Computed values

Compound; Symmetry; Case; Functional; Calculated smallest direct gap [eV]; experiment
silver lithium niobium oxide AgLiNb2O6; R3; on the lattice of NaLiNb2O6; PBEsol0; 4.205; -
ordered CuGa0.5Al0.5O2; P2/m; -; PBE; 1.434; -
SnO2 (tin(IV) oxide); P4_2/mnm; on the lattice of RuO2; HSE06; 4.433; unstrained SnO2 (tetragonal, P42/mnm): band gap 3.6 eV
MoS2; -; sheet, +2.4% biaxial strain in its plane; LDA; 1.603; -
ordered Rb0.5Li0.5TaO3; Pmm2; -; HSE06@PBE; 4.164; -
HfC (hafnium(IV) carbide); P6_3mc; -; r2SCAN; 1.108; -
yttrium scandium oxide Y3ScO6; R3; -; r2SCAN; 5.258; -
wurtzite beryllium selenide; -; -; HSE06@PBE; 5.032; BeSe (zincblende, F-43m): smallest direct gap 5.5 eV (direct gap at zone centre)
ZnTe (zinc telluride); F-43m; -; GW (G₀W₀@LDA); 2.062; band gap 2.28 eV (zincblende, 300 K)
MgZnO2; P-6m2; -; HSE06; 3.779; MgZnO2 (alloy, P63mc): band gap 4.5 eV (film)
scandium aluminum niobium oxide ScAlNb2O8; C222; -; HSE06; 3.136; -
sodium barium silicide Na2BaSi4; Ima2; -; HSE03; 1.497; -
Sn3S4Se2; -; isolated sheet; HSE06@PBE; 1.702; -
ordered Ga0.5Al0.5As0.25Sb0.75; R3m; -0.75% uniaxial strain along [0001]; B3LYP; 1.331; -
ordered Sn0.5GeSi1.5N4; Pm; at 5 GPa; HSE06@PBE; 4.226; -
PbZnSSe; P3m1; -; HSE06@PBE; 1.821; -
SnSi5Ge6; Pm; +0.8% uniaxial strain along [100]; PBE; 0.247; -
calcium indium nitride Ca3In2N4; C2/c; -; HSE06@PBE; 1.780; -
indium gallium aluminum antimonide InGaAlSb3; Imm2; -2% biaxial strain in the (100) plane; PBEsol; 0.179; -
cubic BaTiO3; Pm-3m; +2.4% biaxial strain in the (111) plane, other dimensions held; GW (G₀W₀@PBEsol); 2.955; unstrained BaTiO3 (Pm-3m): band gap 3.41 eV (thermal gap from high-temperature equilibrium conductivity (above 600 C), conductivity minimum vs PO2)
K2NaAlF6 (dipotassium sodium aluminum hexafluoride); Fm-3m; +3% biaxial strain in the (110) plane; HSE06@PBE; 9.092; -
ordered ZnS0.5Se0.5; P3m1; -; PW91; 1.449; -
GeTe (germanium(II) telluride); -; isolated sheet; HSE06@PBE; 1.204; -
ordered GaP0.5As0.5; P3m1; -0.8% uniaxial strain along [0001]; HSE06@PBE; 1.459; GaP0.5As0.5 (alloy, F-43m): smallest direct gap 2.04 eV (polycrystal, 1e+17 carriers per cm³, 300 K, electroreflectance)
rutile cobalt difluoride; -; -; PBE+U; 3.421; -
ScNbO4 (scandium orthoniobate); P-4m2; at 9 GPa; GW (G₀W₀@PBE); 3.412; ScNbO4 (monoclinic wolframite-type, P2/c) at ambient pressure: band gap 4.8 eV (powder, UV-vis diffuse reflectance)
yttrium scandium niobium oxide YScNb2O8; P1; -1.5% uniaxial strain along [010], other dimensions held; PBE; 2.943; -
LiGaAsCl; I2_12_12_1; +1% biaxial strain in the (010) plane; r2SCAN+D3(BJ); 1.492; -
Cd2ZnSSe2; Cm; +2% biaxial strain in the (100) plane, other dimensions held; revTPSS; 0.902; -
ZnSiN2 (zinc silicon nitride); P3m1; -; PBE+D3; 0.688; -
WSSe; -; isolated sheet, +4% uniaxial strain along a shortest lattice vector, other dimensions held; r2SCAN; 1.513; -
cesium lithium zinc fluoride CsLiZnF4; P4/mmm; at 4 GPa; PBE+D3; 5.324; -